With r2SCAN, we obtain for Ni4FeMn3 (I4/mmm) a computed band gap of 0.00 eV.
With r2SCAN, we obtain for Cr4NbC3 (R-3m) an E_form of -0.10 eV atom⁻¹.
Calculations on Mo2VO5 (Cc) with r²SCAN+U yield an E(lowest non-altermagnetic order) − E(lowest altermagnetic order) of 0.0 meV per magnetic atom.
With r2SCAN, we obtain for Ga2NbTiHf2 (Pmc2_1) a mass per unit volume of 9.60 g/cm^3, an energy relative to the most stable decomposition products of 77 meV/atom, a cohesive energy Ec of 5.34 eV atom⁻¹ and a density of states at the Fermi level of 0.74 per eV per atom.
With r²SCAN+U, we obtain for CuFeO2 (P41212) a bulk modulus B of 88 GPa. In the lab, CuFeO2 (R-3m) shows a bulk modulus of 148 GPa (powder, high-pressure X-ray diffraction).
Calculations on Nb2Fe3Si (P63/mmc) (double counting: fixed, bands: pbesol, kelvin: 600) with PBEsol+DMFT at 600 K with a fixed double counting, paramagnetic yield a computed paramagnetic-phase band gap from dynamical mean-field theory of 0.0 eV, a correlation-induced mass enhancement calculated with DMFT of 2.33, a Sommerfeld constant per formula unit calculated within DMFT of 65.5 mJ/(mol K²), a DMFT long-time local moment along one axis in the paramagnetic state, maximum over sites of 0.99 Bohr magnetons and a maximum instantaneous local moment along a single axis (DMFT) of 2.00 Bohr magnetons.
With r2SCAN, we obtain for Fe5Si3 (I4/mcm) a computed band gap of 0.00 eV. Experiment gives Fe5Si3 (P63/mcm) a band gap of 0 eV (metallic, no gap).
With r2SCAN, we obtain for RuTe2 (Pa-3) a shear modulus G of 85 GPa and a Young's modulus E of 207 GPa.